## NiAs-type molybdenum mononitride, +0.75% equibiaxial strain in (0001)
PET-OMat-S (machine-learned potential) results
volume: 10.1 Å³ per atom
experiment: unstrained MoN (P63mc): volume 10.01 Å³/atom (diffraction)

## SrSn2As2 (strontium tin arsenide) (R-3m)
DFT (r2SCAN) results
volume: 28.1 Å³ per atom
experiment: volume 27.27 Å³/atom (diffraction)

## BaAuInAs2 (barium gold indium arsenide) (P3m1), -3% [0001] uniaxial strain
MACE-MPA-0 (machine-learned potential) results
volume: 28.0 Å³ per atom

## LuRu2Si2 (lutetium ruthenium silicide) (I4/mmm)
DFT (LDA) results
volume: 15.6 Å³ per atom
experiment: volume 16.11 Å³/atom (diffraction)

## strontium monosilicide (Cmcm)
PET-MAD-S 1.6 (machine-learned potential) results
volume: 27.7 Å³ per atom
experiment: volume 27.64 Å³/atom (diffraction)

## KBiZr2O6 (C2/m), +0.75% biaxial strain in the (010) plane
DFT (r2SCAN) results
volume: 18.5 Å³ per atom

## Ba2ZrSnO6 (barium zirconium tin oxide) (P4/mmm), +2.4% equibiaxial strain in (001)
rigid-ion Morse (force field) results
volume: 14.9 Å³ per atom

## Fe3Sn intermetallic (Fm-3m)
DFT (PBE) results
volume: 13.6 Å³ per atom
experiment: Fe3Sn (P63/mmc): volume 13.98 Å³/atom (diffraction)

## B20 cobalt monogermanide, at 4 gigapascals
r2SCAN+rVV10 results
volume: 11.7 Å³ per atom

## bismuth diselenide (C2/m)
PBE+D3(BJ) results
volume: 26.7 Å³ per atom

## geikielite (magnesium titanate)
PET-OMat-S (machine-learned potential) results
volume: 10.5 Å³ per atom
experiment: volume 10.26 Å³/atom (diffraction)

## hexagonal close-packed yttrium, -0.75% [11-20] uniaxial strain
DFT (LDA) results
volume: 30.0 Å³ per atom
experiment: unstrained Y (P63/mmc): volume 33.01 Å³/atom (diffraction)

## cadmium antimonide (Pbca), -3% equibiaxial strain in (010)
r2SCAN+rVV10 results
volume: 28.0 Å³ per atom
experiment: unstrained CdSb (Pbca): volume 28.46 Å³/atom (diffraction)

## CaSnCd2Se4 (calcium tin cadmium selenide) (C2/m), at 12 gigapascals
DFT (PBE) results
volume: 21.8 Å³ per atom

## MnFe3 intermetallic (P4/mmm), +1% equibiaxial strain in (110)
DFT (PBE) results
volume: 11.4 Å³ per atom

## ordered Al0.5Ga0.5Sb (P-4m2)
DFT (LDA) results
volume: 28.5 Å³ per atom

## face-centered cubic cadmium
DFT (LDA) results
volume: 19.8 Å³ per atom
experiment: Cd (P63/mmc): volume 21.59 Å³/atom (diffraction)

## CdB4Ge (Pmmm)
PET-MAD-S 1.6 (machine-learned potential) results
volume: 10.9 Å³ per atom

## BaCaTiO4 (barium calcium titanium oxide) (I4mm)
MACE-MPA-0 (machine-learned potential) results
volume: 14.4 Å³ per atom

## Mg4HfSiO8 (C2/m), +1% uniaxial strain along [010]
SCAN results
volume: 10.6 Å³ per atom

## RuCo3NiSi10 (ruthenium cobalt nickel silicide) (Imm2), +1% equibiaxial strain in (001)
SevenNet-l3i5 (machine-learned potential) results
remark: doubtful: it relaxed to a cell whose proportions differ from the given one's by over 8%
volume: 13.4 Å³ per atom

## Pb4SSeTe2 (Pmm2), -0.8% equibiaxial strain in (001)
GFN1-xTB (tight binding) results
volume: 27.0 Å³ per atom

## cubic perovskite SrNbO3, +1% equibiaxial strain in (001)
WC results
volume: 13.2 Å³ per atom
experiment: unstrained SrNbO3 (Pnma): volume 13.07 Å³/atom (diffraction)

## Ca2AsCl (P3m1)
DFT (PBEsol) results
volume: 29.1 Å³ per atom

## TiTaCo2Al8 intermetallic (Imm2), +1% equibiaxial strain in (001)
PET-OMat-S (machine-learned potential) results
volume: 14.8 Å³ per atom

## tungsten mononitride (P6_3/mmc)
DFT (PBE) results
volume: 10.2 Å³ per atom
experiment: WN (P-6m2): volume 10.23 Å³/atom (diffraction)

## tetragonal rutile vanadium dioxide, input structure in space group P21/c
DFT (PBE) results
volume: 10.0 Å³ per atom
experiment: volume 9.77 Å³/atom (diffraction)

## MnCoF4 (manganese cobalt fluoride) (Cmmm), -0.8% [100] uniaxial strain
DFT (PBEsol) results
volume: 12.0 Å³ per atom

## CrFeCo6Si8 (chromium iron cobalt silicide) (R3)
SevenNet-l3i5 (machine-learned potential) results
volume: 11.1 Å³ per atom

## TaNbC (Pm)
PET-OMat-S (machine-learned potential) results
volume: 14.1 Å³ per atom

## cubic strontium hafnate
SevenNet-0+D3(BJ) (machine-learned potential) results
volume: 14.0 Å³ per atom

## MgIn2GeO6 (P-6m2)
PET-OMAD-S+D3(BJ) (machine-learned potential) results
volume: 11.7 Å³ per atom